First-principles data

At the PET-OMat-S (machine-learned potential) level, Cr2CN (P-6m2) shows a volume of 8.2 Å³ per atom.
According to PET-OMat-S+D3(BJ) (machine-learned potential), InScN2 (P4/mmm) (-0.75% [001] uniaxial strain) (remark: without LO-TO splitting) has a highest zone-center phonon frequency of 536 cm⁻¹.
At the PET-OMat-S (machine-learned potential) level, VTa3Si4 (Pmmm) shows a shear modulus (Hill average) of 58.32 GPa, a Young's modulus (Hill average) of 156.8 GPa, a Poisson's ratio (Hill average) of 0.344, a longitudinal speed of sound in a polycrystal of 5.067 km/s, a transverse speed of sound in a polycrystal of 2.469 km/s and an elastic Debye temperature of 332.5 K.
According to r2SCAN+rVV10, AlNi2As (Pmc2_1) (biaxially strained by +3% in the (100) plane) has a density of states within about 0.2 eV of the Fermi level of 0.354 states/eV per atom.
At the PBEsol level, MnAu (Pm-3m) (lattice parameters set to NiMn values) shows a mean distance to the nearest neighbour of 2.485 Å and a mean distance from the Au site to its 8 nearest neighbours of 2.485 Å.
At the HSE06 level, ZnCdTe2 (P3m1) shows a calculated smallest direct gap of 1.685 eV.
At the PBE level, η-AuSn4 (Ccce) shows a density of 8.465 g/cm³, a mean distance to the nearest neighbour of 2.913 Å, a lattice constant a of 6.609 Å, a lattice constant b of 11.98 Å, a lattice constant c of 6.657 Å and a mean distance from the Au site to its 8 nearest neighbours of 2.924 Å. In experiments on it, a = 6.547, b = 11.757, c = 6.496 Å (X-ray diffraction, on the paper's own axes). In experiments on AuSn4 (η, PtSn4 type, Aea2), the density is 9.2 g/cm³.
At the GFN1-xTB (tight binding) level, Mo3TiS8 (P-6m2) (remark: doubtful: it relaxed to a cell whose proportions differ from the given one's by over 8%) shows a bulk modulus of 54 GPa.
According to revPBE, TiSi3O8 (P2/m) has a hole mass (harmonic mean over directions) of 1.713 m_e.
According to PBEsol, NbPbBaKO6 (F-43m) has a shear modulus (Hill average) of 81.84 GPa, a Young's modulus (Hill average) of 206.7 GPa, an elastic constant C11 of 281.0 GPa, an elastic constant C12 of 77.43 GPa and an elastic constant C44 of 70.72 GPa.
At the SCAN level, Cd2Hg2ZnTe5 (Imm2) (remark: doubtful: the gap is so narrow that the bands may be inverted) shows a mean electron effective mass of 0.02 electron masses.
According to SevenNet-0 (machine-learned potential), Au2AgSn2 (I41/amd) (remark: without LO-TO splitting) has a highest zone-center phonon frequency of 143 cm⁻¹.
According to HSE06, SnSi3 (Pmn2_1) (+5.4% shear deformation between [010] and [100]) has a calculated band gap of 0.57 eV.
According to MACE-MPA-0+D3(BJ) (machine-learned potential), Cd2SSe (P3m1) (+1.5% [0001] uniaxial strain) has a lowest optical phonon at the zone centre (negative if imaginary) of 33.85 cm⁻¹.
According to PBEsol, monoclinic WO3 (P21/c) (+1.6% biaxial strain in the (001) plane) has a lattice constant a of 7.745 Å, a lattice constant b of 7.618 Å, a lattice constant c of 7.597 Å, a density of 6.871 g/cm³, a mean distance to the nearest neighbour of 1.809 Å and a shortest distance from W to its first shell of neighbours of 1.795 Å. In experiments on WO3 (monoclinic, P21/c), a = 7.297, b = 7.528, c = 7.68 Å (powder, P21/n setting, XRD Rietveld refinement, on the paper's own axes). In experiments on unstrained WO3 (P21/c), the density is 7.16 g/cm³.
At the PBE level, Zr3SrBa2O9 (Pmm2) (lattice parameters set to Ba2SrTi3O9 values) shows a calculated band gap of 3.57 eV.
According to EAM (force field), B20 AlPt (P2_13) has a volume of 15.3 Å³ per atom.
At the PBEsol level, CdPbTe2 (R-3m) (biaxially strained by +1% in the (11-20) plane) shows a volume of 30.2 Å³ per atom.
According to PBE+D3(BJ), SnCdO2 (P4mm) has a density of 6.415 g/cm³, a mean distance to the nearest neighbour of 2.221 Å, a lattice constant a of 3.968 Å, a lattice constant c of 4.326 Å and a mean distance from the Cd site to its 4 nearest neighbours of 2.243 Å.
At the PBEsol level, In2AsSb (P3m1) shows a bulk modulus of 48 GPa.
At the SevenNet-0 (machine-learned potential) level, CuThKS3 (Cmcm) shows a formation energy of -1.48 eV per atom.
According to PBEsol, MnFeB8 (P2/m) has a mean distance from the Mn site to its 12 nearest neighbours of 2.135 Å.
According to GFN1-xTB (tight binding), GeSi7C8 (P3m1) has a hole mass (harmonic mean over directions) of 1.043 m_e.
At the rev-vdW-DF2 level, MoWSeTe3 (P3m1) (P = 3 GPa) shows a change in volume of -5.799 %.